First-principles data

Formula, Space group, System, Functional, Remark, Result, expt.
HfPd7, Fm-3m, at 1.5 GPa, DFT-HSE06, -, density of states within about 0.2 eV of the Fermi level 0.342 states/eV per atom, -
LaFeO3, Imma, -0.8% equibiaxial strain in (001), DFT-PBEsol, doubtful, volume 11.0 Å³/atom, unstrained LaFeO3 (Pnma): volume = 12.11 Å³/atom (diffraction)
FeRhPt, I4mm, +2.4% [001]/[100] shear strain, MS-B86bl, not the ground state, density of states within about 0.2 eV of the Fermi level 1.217 states/eV per atom; mean Fermi velocity 3.433 10⁵ m/s; spin polarisation near the Fermi level 14.03 %; largest spin moment on one atom 3.063 μB; energy relative to the unstrained cell 2.803 meV/atom; shear stress 2.825 GPa, -
C10H8, P21/c, -, non-SCC DFTB+LJ (tight binding), -, calculated smallest direct gap 3.706 eV, optical gap = 3.9 eV (lowest singlet exciton)
Li2TlAsS4, I-42m, -, DFT-PBEsol, without LO-TO splitting, top optical phonon 394 cm-1, -
RhNi3Al4, P4/mmm, -, DFT (LDA), -, density of states within about 0.2 eV of the Fermi level 0.506 states/eV per atom, -
V5Ni, P6_3/mmc, -, MACE-MPA-0 (machine-learned potential), -, energy of formation 0.06 eV/atom, -
CuGe2Sb3, Cc, at 1 GPa, DFT-r2SCAN, -, density of states within about 0.4 eV of the Fermi level 0.124 states/eV per atom, -
langasite-type La3Ga5SnO14, -, -2% equibiaxial strain in (0001), PET-OMAD-S (machine-learned potential), -, volume 13.2 Å³/atom, unstrained La3Ga5SnO14 (P321): volume = 13.19 Å³/atom (diffraction)
Ti10Mn8FeRu, I4/mmm, -, DFT-PBEsol, -, volume 12.9 Å³/atom, -
BaCu2Ga5, Immm, -, DFT-PBEsol, -, elastic Debye temperature 296.8 K, -
Mg6Te5Se, C2/m, under uniaxial strain of -3.6% in the [010] direction, DFT-HSE06, -, longest distance from Mg to its first shell of neighbours 3.063 Å; mean transverse strain 0.845 %, -
FeMn3Ni3, R3m, under uniaxial strain of +0.8% in the [0001] direction, PET-MAD-S 1.6 (machine-learned potential), -, "energy relative to the unstrained cell 0.938 meV/atom; uniaxial stress, positive in tension 3.584 GPa", -
ScNaV2O7, C2, -, r²SCAN-L, -, energy of formation -2.81 eV/atom, -
H3PO4, Cm, -, mTASK, -, calculated band gap 9.52 eV, -
MgTi3C, Pm-3m, -, DFT-r2SCAN, -, reflectance at 589 nm 56.99 %; refractive index at 589 nm 3.089; extinction coefficient at 589 nm 3.465; refractive index at 193 nm 1.484; extinction coefficient at 193 nm 2.373, -
ScHfTaO6, P-31c, -, DFT-HSE06, -, volume 12.0 Å³/atom, -
CuCoSe2, P-4m2, at the lattice parameters of MnCoSe2, rVV10, -, net moment 0.54 μB/atom, -
NbS2, P6_3mc, -, PBEsol+DMFT, -, calculated band gap 0.00 eV, "NbS2 (P63/mmc): band gap = 0 eV (a metal, no gap)"
C54 TiGe2, -, under uniaxial strain of +3% in the [100] direction, DFT (LDA), -, "density of states within about 0.2 eV of the Fermi level 0.344 states/eV per atom; energy relative to the unstrained cell 9.133 meV/atom; uniaxial stress, positive in tension 6.347 GPa", -
Ba2SnO2S2, P2_1/m, -, DFT-r2SCAN, -, energy of formation -2.09 eV/atom, -
Ni3Te4, C2/m, at 4.5 GPa, mBEEF, -, calculated band gap 0.00 eV, -
V4CrS4, I4/m, -, DFT-r2SCAN, -, lattice constant a 8.840 Å; lattice constant c 3.184 Å; density 5.125 g/cm³; mean distance to the nearest neighbour 2.327 Å, -
Bi4S3, R-3m, at the lattice parameters of Sb4S3, r²SCAN+D3(BJ), -, calculated band gap 0.00 eV, -